DFT results

HISS run on Y2RhSi2 (yttrium rhodium silicide) [No. 12] finished: density of states within about 0.4 eV of the Fermi energy = 0.448 states/eV per atom
BLYP run on Ba3MnN3 (barium manganese nitride) [No. 176] finished: density of states within about 0.4 eV of the Fermi energy = 0.479 states/eV per atom, spin polarisation in the vicinity of the Fermi level = 52.65 %, maximum atom-resolved spin moment = 0.901 μB
HISS run on intermetallic ScCu2Zn10 [No. 2] finished: density of states within about 0.4 eV of the Fermi energy = 0.279 states/eV per atom
r2SCAN run on fcc copper, substitutional molybdenum impurity (Mo_Cu), 1 of 27 replaced finished: density of states within about 0.4 eV of the Fermi energy = 0.393 states/eV per atom, spin polarisation in the vicinity of the Fermi level = 1.11 %
r2SCAN-L run on Sr2Ir4InSb3 (strontium iridium indium antimonide) [No. 115], neutral iridium vacancy (V_Ir) (site 3 of 3), calculated in a cell of 40 atoms finished: density of states within about 0.4 eV of the Fermi energy = 0.573 states/eV per atom
optB88-vdW run on Y5Au2Sb (yttrium gold antimonide) [No. 140], indium replacing gold (In_Au), 1 of 8 replaced finished: density of states within about 0.4 eV of the Fermi energy = 0.887 states/eV per atom
PBEsol run on intermetallic MnFe5PtPd [No. 38] finished: density of states within about 0.4 eV of the Fermi energy = 0.952 states/eV per atom, spin polarisation in the vicinity of the Fermi level = -29.00 %, maximum atom-resolved spin moment = 3.264 μB
r2SCAN run on MgCe2Si2 (magnesium cerium silicide) [No. 127] finished: density of states within about 0.4 eV of the Fermi energy = 1.378 states/eV per atom, maximum atom-resolved spin moment = 0.820 μB [measured: ordered moment = 1.4 μB (for Ce, at 2 K, by neutron diffraction, on a single crystal)]
r2SCAN run on TiSn2PtS8 (titanium tin platinum sulfide) [No. 10], neutral sulfur-on-tin antisite (S_Sn) (site 1 of 2), calculated in a cell of 24 atoms finished: density of states within about 0.4 eV of the Fermi energy = 0.157 states/eV per atom
optB88-vdW run on SrRh6GeAs3 [P-6m2] finished: density of states within about 0.4 eV of the Fermi energy = 0.472 states/eV per atom
PBEsol run on HfZr2TiN4 (hafnium zirconium titanium nitride) [No. 12], neutral titanium vacancy (V_Ti), calculated in a cell of 32 atoms finished: density of states within about 0.4 eV of the Fermi energy = 0.305 states/eV per atom
mTASK run on intermetallic Mn3Ir2Pt10Ga [No. 25], close dopant pair finished: density of states within about 0.4 eV of the Fermi energy = 0.622 states/eV per atom, spin polarisation in the vicinity of the Fermi level = 9.75 %, net μ_spin per cell = 13.46 μB, maximum atom-resolved spin moment = 4.364 μB
mBEEF run on AuBa2F2Te2 [No. 115] finished: density of states within about 0.4 eV of the Fermi energy = 0.420 states/eV per atom
r2SCAN+SOC run on intermetallic Sr3Cu4Al2 [No. 12], barium replacing strontium (Ba_Sr) (15-fold site), 1 of 9 replaced finished: density of states within about 0.4 eV of the Fermi energy = 0.482 states/eV per atom
r2SCAN+SOC run on Mn5Si3-type Si3Zr5 finished: density of states within about 0.4 eV of the Fermi energy = 0.479 states/eV per atom
BEEF-vdW run on intermetallic CoIn6 [No. 123], neutral indium vacancy (V_In) (site 3 of 3), calculated in a cell of 28 atoms finished: density of states within about 0.4 eV of the Fermi energy = 0.587 states/eV per atom
PBEsol run on V12CuGe3 (vanadium copper germanide) [No. 47] finished: density of states within about 0.4 eV of the Fermi energy = 1.285 states/eV per atom
r2SCAN run on Ca6IrAg5 [C2/m], Pt substituting for Ag (next to 8 Ca), 1 in 15 finished: density of states within about 0.4 eV of the Fermi energy = 0.517 states/eV per atom
PBEsol run on ZrTiB4 (zirconium titanium boride) [No. 191] finished: density of states within about 0.4 eV of the Fermi energy = 0.126 states/eV per atom
BEEF-vdW run on Pd4SiP [Fddd], Pb substituting for Si, 1 in 4 finished: density of states within about 0.4 eV of the Fermi energy = 0.544 states/eV per atom
r2SCAN run on intermetallic Au3Ag4Sn2 [No. 12], neutral gold vacancy (V_Au) (next to 6 Ag, 3 Au and 3 Sn), calculated in a cell of 36 atoms finished: density of states within about 0.4 eV of the Fermi energy = 0.301 states/eV per atom
HSE06 run on MgPdAuZn5 [C2/m] finished: density of states within about 0.4 eV of the Fermi energy = 0.264 states/eV per atom
r2SCAN+rVV10 run on Mo3S3Se5Ta [No. 156], neutral molybdenum-on-selenium antisite (Mo_Se) (site 2 of 5), calculated in a cell of 36 atoms finished: density of states within about 0.4 eV of the Fermi energy = 0.338 states/eV per atom
HSEsol run on AsGa2In2N3 [No. 156], tin replacing arsenic (Sn_As), 1 of 4 replaced (remark: doubtful) finished: density of states within about 0.4 eV of the Fermi energy = 0.099 states/eV per atom